## ordered Ge0.25Si0.75 (Cm)
GFN1-xTB (tight binding) results
calculated max. energy gap near EF: 0.396 eV
calculated occupied-unoccupied gap: 0.396 eV

## vacancy-ordered double perovskite I6PtRb2
DFT (PBE) results
calculated band gap: 0.50 eV
expt.: optical gap 1.33 eV (powder)

## BrIS2Sb2 (Pmn2_1), 2D sheet, 2 layers
PBE0@PBE results
remark: doubtful: the step to a band edge, which was taken from another method's bands, may not hold here
E_vac − E_VBM: 6.48 eV

## CaClF (P6_3/mmc), (11-20)-oriented surface, 9.8 Å film
SevenNet-l3i5 (machine-learned potential) results
surface energy: 0.53 J/m²

## BiSb3Se4Te2, neutral Sb vacancy defect (Vac_{Sb}) (site 1 of 3) in a sheet, 20-atom cell
DFT (PBEsol) results
remark: doubtful
vacuum work function: 5.78 eV

## Ge2SSe3Sn2 (Pm), 2D sheet, 2 layers
GLLB-SC results
harmonic mean of the directional hole effective masses: 0.403 mₑ

## wurtzite-derived GeMgN2, (100)-oriented surface, 5.5 Å film
DFT (PBE) results
remark: doubtful: it includes the strain energy of another functional's geometry
surface energy: 1.52 J/m²

## lithium tantalum niobium oxide (Li2TaNbO6) (C2)
revPBE results
harmonic mean of the directional hole effective masses: 1.706 mₑ

## palladium silicide (Pd2Si) (Fm-3m)
r2SCAN meta-GGA results
cell length a: 5.690 Å

## zinc lead oxide (ZnPbO2), 2D sheet
HSEsol results
remark: doubtful
E_vac − E_VBM: 4.80 eV

## ordered Ge0.875Sn0.125 (P3m1), neutral native Sn interstitial (Sn_{i}), 32-atom cell
DFT (PBEsol) results
largest atomic shift in the host crystal: 1.727 Å

## GeP (C2/m), 2D sheet, 1 layer
PBE+D3(BJ) results
harmonic mean of the directional hole effective masses: 0.428 mₑ

## TiO2 (C2), N substituting for O (site 3 of 5), 1 in 16
DFT (PBEsol) results
total magnetic moment per cell: 1 μ_B
max. atomic spin moment ms: 0.559 μ_B

## ordered Ge0.7Si0.3 (R3m), neutral Ge-on-Si antisite (Ge_{Si}) (site 3 of 3), 40-atom cell, Ge-rich
PET-OMat-S (machine-learned potential) results
formation enthalpy: 0.03 eV

## o-HfO2 (Pca2_1), (100)-oriented surface, 7.8 Å film
HSEsol results
EA: 2.82 eV
expt.: HfO2 (phase not stated): electron affinity 2.7 eV

## Ge2N2O (Cmc2_1)
RPBE results
calculated smallest direct gap: 2.706 eV

## In3PAs2 (P3m1), neutral In vacancy (next to 3 As and 1 P), 24-atom cell
DFT (PBE) results
calculated occupied-unoccupied gap: 0.000 eV
calculated max. energy gap near EF: 0.200 eV
expt.: undoped In3PAs2 (alloy, F-43m): band gap 0.7 eV (0 K, transmission edge and photoluminescence)

## rutile GeO2 (P42/mnm), (001) surface, 4.4 Å film
PBE+D3 results
E_vac − E_VBM: 6.94 eV

## ordered Sr0.5Ca0.5Mg2 (P6_3mc), (10-10)-oriented surface, 11.0 Å film
r2SCAN meta-GGA results
vacuum work function: 2.98 eV

## Ta-W-Mo compound TaWMo, (010)-oriented film, about 14 Å thick (on the ordered crystal's own axes)
DFT (PBEsol) results
DOS within ~0.2 eV of EF: 0.652 states/eV per atom

## Sn2InSbSe5 (Cm)
rSCAN results
remark: doubtful: it includes the strain energy of another functional's geometry
alloy formation enthalpy from the Cm parent compounds Sn2Sb2Se5 and Sn2In2Se5: 3.028 meV per atom

## titanium bismuth aluminum oxide (TiBi2AlO6) (R-3), (11-20)-oriented surface, 5.5 Å film
DFT (PBE) results
EA: 3.47 eV

## CuSe2 (Pnnm)
DFT (PBEsol) results
cell length a: 4.964 Å
lattice parameter b: 6.097 Å
lattice parameter c: 3.717 Å
expt.: a = 5.023, b = 6.196, c = 3.747 Å (diffraction, on the paper's own axes)

## BiClO2Sr (Cmcm), (100)-oriented surface, 11.4 Å film
r2SCAN meta-GGA results
EA: 4.06 eV